Computed values

compound  space group  system  observed  theory  remark  result
gallium aluminum phosphide (GaAl4P5)  #82  -  -  PBE  -  hole effective mass mh* harmonically averaged over directions 0.321 m₀
silver sodium bromide (AgNaBr2)  #166  -  -  PBE+D3  -  calculated smallest valence-to-conduction band gap at the same k-point 2.151 eV
magnesium tin arsenide (MgSnAs2)  #160  uniaxial strain ∥ [0001]: +1.5%  -  PBE  -  cell parameter a 4.329 Å; unit-cell edge length c 21.39 Å; density 4.203 g/cm^3; average nearest-neighbor distance ⟨dNN⟩ 2.618 Å; minimum first-shell coordination distance d_min of Sn 2.579 Å; maximum distance from Sn to its first-shell neighbors 2.756 Å
RhCo intermetallic  #187  -  -  PBEsol  -  electronic DOS in a window of about ±0.2 eV centered on the Fermi energy 1.069 states/eV per atom; average vF 3.644 10⁵ m/s; spin polarisation in the vicinity of the Fermi level -24.79 %; largest on-site spin moment 2.012 μB
TiAuAg2 intermetallic  #123  -  -  EAM (force field)  -  lowest ω_opt(Γ) (< 0 if imaginary) 108.2 1/cm
tin cadmium oxide (SnCdO2)  #99  -  -  HSE06@PBE  -  calculated band-gap energy 1.12 eV
Ta3NbN4O4  Cm  -  -  HSE06@PBE  -  calculated band-gap energy 3.38 eV
scandium bismuth iron oxide (ScBiFe2O6)  #146  non-spin-polarized  -  PBEsol  -  electronic DOS in a window of about ±0.2 eV centered on the Fermi energy 0.889 states/eV per atom
Ga5AlN5As  #8  -  -  HSE06  -  calculated band-gap energy 0.00 eV
Ni2AsBi  P-6m2  +1.5% biaxial strain in the (0001) plane  -  PET-MAD-S 1.6 (machine-learned potential)  -  elastic strain energy 3.424 meV per atom; average in-plane normal stress (+ tensile, − compressive) 2.239 GPa
Ni3Al2 intermetallic  #123  (001) plane strained biaxially by +1.5%  -  PBE  doubtful  largest on-site spin moment 0.189 μB
hafnium zirconium oxide (HfZr2O6)  #71  -  -  PBEsol  -  maximum distance from O to its first-shell neighbors 2.196 Å
NaNCO  #160  -  refractive index = 1.389 (F5_1 type, at 589 nm, in the basal plane)  PBE  -  lowest ω_opt(Γ) (< 0 if imaginary) 112.6 1/cm; direction-averaged optical dielectric constant 2.143; n∞ (orientational average) 1.464; refractive index difference ne − no 0.258
lead bismuth niobium oxide (Pb2BiNbO6)  #25  at p = 6 GPa  -  HSE06@PBE  -  calculated smallest valence-to-conduction band gap at the same k-point 1.879 eV
thallium indium selenide (TlInSe3)  #160  -  -  PBE+D3(BJ)  -  cell parameter a 4.046 Å; unit-cell edge length c 26.48 Å; density 7.379 g/cm^3; average nearest-neighbor distance ⟨dNN⟩ 2.754 Å
MoRuN2  Cmc21  -  -  PBE  -  electronic DOS in a window of about ±0.4 eV centered on the Fermi energy 0.614 states/eV per atom
Pb3Sn2S2Se3  #160  -  -  PBE  -  cell volume per atom 28.3 Å^3/atom
CoMnV2O7  C2  -  -  PBEsol  -  net spin moment 0.70 μB/atom
indium gallium zinc oxide (InGaZnO4)  #160  -  InGaZnO4 (phase not stated): band gap = 3.4 eV  LDA  -  calculated band-gap energy 1.36 eV
Cs2Sn2Cl3Br3  #99  -  CsSnCl1.5Br1.5 (alloy, Pm-3m): band gap = 2.26 eV (diffuse reflectance)  PBEsol  -  calculated smallest valence-to-conduction band gap at the same k-point 0.661 eV
ZnSiN2  P3m1  +1% biaxial strain in the (11-20) plane  -  PET-MAD-S 1.6 (machine-learned potential)  -  elastic strain energy 2.580 meV per atom; average in-plane normal stress (+ tensile, − compressive) 3.851 GPa
tungsten molybdenum nitride (W3Mo5N8)  #156  (0001) plane strained biaxially by +1%  -  PBE  -  elastic strain energy 3.152 meV per atom; average in-plane normal stress (+ tensile, − compressive) 5.744 GPa
CoCuAl2  P4/mmm  -  -  PET-OMat-S (machine-learned potential)  -  elastic stiffness constant C44 111.3 GPa; Poisson's ratio (Voigt–Reuss–Hill average) 0.296; aggregate compressional wave velocity VP 6.230 km/s; transverse acoustic velocity vT in polycrystalline form 3.356 km/s; Debye temperature from elastic constants 481.3 K
scandium aluminum nitride (Sc2AlN3)  #164  uniaxial strain ∥ [0001]: +0.8%  -  PBEsol  -  cell volume per atom 10.3 Å^3/atom